First-principles data

We ran HSE06 on α-PtZr and found that its lattice constant a is 3.386 Å, its lattice constant b is 10.412 Å and its lattice constant c is 4.300 Å. When Sn2ZnNa2S6 in Fdd2 is calculated with vdW-DF-cx, the lattice constant a is 13.030 Å, the lattice constant b is 23.382 Å and the lattice constant c is 7.276 Å. In experiments on it, a = 12.951, b = 23.58, c = 7.285 Å (293 K, diffraction, on the paper's own axes). We ran rVV10 on B2 PdLu and found that its lattice constant a is 3.459 Å. Experiment gives it a = 3.422 Å (diffraction). When α-Sb2O3 is calculated with r2SCAN, the lattice constant a is 11.300 Å. In the lab, Sb2O3 (Fd-3m) shows a = 11.152 Å (senarmontite, cubic, 299 K). When cubic TaYBa2O6 is calculated with HSEsol, the lattice constant a is 8.378 Å. When it is measured, a = 8.423 Å (powder, X-ray diffraction). We ran r2SCANh on PbB4O7 in Pmn2_1 and found that its lattice constant a is 10.835 Å, its lattice constant b is 4.449 Å and its lattice constant c is 4.238 Å. In the lab, PbB4O7 (Pmn21) shows a = 10.86, b = 4.463, c = 4.251 Å (293 K, diffraction, on the paper's own axes). When perovskite MnRbF3 in Pm-3m is calculated with RPBE, the lattice constant a is 4.391 Å. Measurements on it find a = 4.25 Å. When skutterudite Os4CeP12 is calculated with BLYP, the lattice constant a is 8.270 Å. Measurements on it find a = 8.063 Å (filled skutterudite, LaFe4P12 type). We ran r2SCAN+D3 on Ni2P in P-62m and found that its lattice constant a is 5.782 Å and its lattice constant c is 3.327 Å. When it is measured, a = 5.865 Å (Fe2P type, annealed at 850 C, XRD). We ran HSE06 on alpha-NbO2 in I4_1/a and found that its lattice constant a is 13.711 Å and its lattice constant c is 5.938 Å. In the lab, NbO2 (I41/a) shows a = 4.837 Å (tetragonal, subcell; superstructure a is 2√2 times larger, X-ray and electron diffraction). We ran r2SCAN on B6O in R-3m and found that its lattice constant a is 5.373 Å and its lattice constant c is 12.276 Å. In the lab, it shows a = 5.367, c = 12.325 Å. When Nd10OSe14 in I4_1/acd is calculated with r2SCAN+D4, the lattice constant a is 15.674 Å and the lattice constant c is 20.727 Å. As measured, it has a = 15.598, c = 20.629 Å (293 K, diffraction).